DFT results

Within DFT (PBEsol), Nd2O2Te (I4/mmm) is found to have a volume per atom of 19.8 Å³ per atom. Measurements on Nd2O2Te (I4/mmm) find a volume of 20.75 Å³/atom (diffraction). A (101)-oriented surface of Th2Cu (#140) (11.1 Å thick) was studied in DFT (PBEsol), where its workfunction equals 3.27 eV. Within r2SCAN meta-GGA, CaF2-type PtGa2 is found to have a volume per atom of 17.4 Å³ per atom. As measured, it has a volume of 17.21 Å³/atom (diffraction). LuAu2In (#225) was studied in DFT (PBEsol), where its electronic density of states near the Fermi level (within about 0.4 eV) equals 0.366 states/eV per atom. Neutral V_{Ge} (site 2 of 9) in Ge9Si (#160) (30-atom supercell) was studied in DFT (PBEsol), where its mean radial displacement of the defect's first coordination shell (positive outward) equals -0.413 angstrom and its displacement d_max of the most displaced host atom equals 0.448 angstrom. Within DFT-LDA, N substituting for O in SrCaO2 (R-3m) (1 in 14) is found to have a total spin moment per cell of 0.998 μ_B and a max. atomic spin moment ms of 0.500 μ_B. Within DFT (PBEsol), the (010) surface of TiVSi4 (P21/m) (7.1 Å film) (remark: doubtful: it includes the strain energy of another functional's geometry) is found to have a surface energy γ of 1.75 J m⁻². Neutral O_{i} in AlP (aluminium phosphide) (#44) (Al-rich chemical potentials, 32 atoms per supercell, biaxial ε∥ = -1% in (110)) was studied in r2SCAN meta-GGA (remark: doubtful: it includes the strain energy of another functional's geometry), where its defect formation enthalpy ΔHf equals -1.81 eV. A freestanding sheet of WMoS2Se2 (#8) (1L) was studied in PBE0@PBE, where its E_vac − E_CBM equals 3.27 eV. P substituting for Se (site 2 of 2) in AlSe (P-6m2) (1 in 16) was studied in r2SCAN+rVV10, where its computed maximum gap around the Fermi energy equals 1.000 eV and its computed energy of the lowest unoccupied state relative to the highest occupied state equals 0.000 eV. A sheet of WSeTe (P-3m1) (4 layers) was studied in r2SCAN meta-GGA, where its E_vac − E_CBM equals 3.20 eV. Within r2SCAN+rVV10, K2SeBr6 (potassium hexabromoselenate) (#139) is found to have a volume per atom of 30.9 Å³ per atom. Experiment gives K2SeBr6 (Fm-3m) a volume of 30.91 Å³/atom (diffraction). A (001)-oriented surface of YGaO3 (#12) (12.0 Å thick) was studied in PET-MAD-S 1.6 (machine-learned potential), where its surface energy γ equals 1.69 J m⁻². InAlS2O (#5) was studied in HSE06 hybrid DFT, where its computed E_gap equals 1.26 eV. Within GLLB-SC, SrBaPbF6 (P3m1) is found to have a me* of 1.21 m_e. Within r2SCAN meta-GGA, a (100)-oriented surface of theta-aluminum oxide (#12) (11.6 Å thick) is found to have an E_vac − E_CBM of 2.28 eV. In experiments on Al2O3 (phase not stated), the electron affinity is 1.35 eV. Within HSE06 hybrid DFT, Cl substituting for O (site 3 of 4) in LuScSi2O7 (C2) (1 in 21) is found to have a computed maximum gap around the Fermi energy of 4.596 eV, a computed energy of the lowest unoccupied state relative to the highest occupied state of 1.432 eV, a total spin moment per cell of 1 μ_B and a max. atomic spin moment ms of 0.187 μ_B. Within DFT-LDA, a sheet of GeCrTe3 is found to have a magnetization M of 0.60 μ_B/atom. Within HSE06@PBE, In4TeSe2S (#8) is found to have a computed smallest valence-to-conduction band gap at the same k-point of 1.006 eV. Within r2SCAN meta-GGA, the (110) surface of zinc-blende AlAs (F-43m) (6.0 Å film) is found to have a computed E_gap of 0.52 eV. Experiment gives bulk AlAs (zincblende, F-43m) a band gap of 2.15 eV (298 K). Within r2SCAN+rVV10, a (100)-oriented surface of chalcostibite copper antimony disulfide (15.0 Å thick) is found to have a surface energy γ of 0.63 J m⁻². Y4O4TeSe (Cmmm) was studied in DFT-LDA (remark: doubtful: it includes the strain energy of another functional's geometry), where its E_f equals -3.30 eV/atom. Within WC, the (110) surface of SrCu2Sb2 (P4/nmm) (9.0 Å film) is found to have an electronic density of states near the Fermi level (within about 0.2 eV) of 0.429 states/eV per atom. A (001)-oriented surface of c-silicon (H-terminated 8.2 Å slab) was studied in DFT (PBEsol), where its distance between the slab's top and bottom atomic planes, not counting H equals 6.731 angstrom and its shortest distance between non-H atoms equals 2.338 angstrom. Within SevenNet-0+D3(BJ) (machine-learned potential), Nb2O5 (niobium(V) oxide) (#8) is found to have a volume per atom of 13.3 Å³ per atom. In experiments on Nb2O5 (C2/c), the volume is 11.91 Å³/atom (diffraction). Within MACE-MPA-0 (machine-learned potential), a (110)-oriented surface of B2 MgSc (#221) (7.6 Å thick) is found to have a surface energy γ of 0.99 J m⁻². The (11-20) surface of AuAg (R-3m) (5.7 Å film) was studied in PET-MAD-S 1.6 (machine-learned potential), where its surface energy γ equals 1.06 J m⁻². Within MACE-MPA-0 (machine-learned potential), Mg_{In} in AgInTe2 (silver indium telluride) (#166) (1 out of 7) is found to have a ΔE_sub of -0.65 eV. TaNb2CN2 (#187) (biaxially strained by +1.5% in the ordered crystal's own (0001) plane) was studied in optB88-vdW, where its electronic density of states near the Fermi level (within about 0.4 eV) equals 0.398 states/eV per atom. Within DFT-LDA, the (110) surface of chalcopyrite CuGaSe2 (I-42d) (4.0 Å film) (remark: doubtful: it includes the strain energy of another functional's geometry) is found to have a surface energy γ of 0.48 J m⁻². A (100)-oriented surface of In3Al2As2Sb3 (#44) (4.4 Å thick) was studied in r2SCAN meta-GGA, where its E_vac − E_CBM equals 3.82 eV. A (110)-oriented film of GaN (gallium(III) nitride) (approximately 11 Å thick, with B on the outermost Ga sites) was studied in PBE0@PBE, where its E_vac − E_CBM equals 4.15 eV.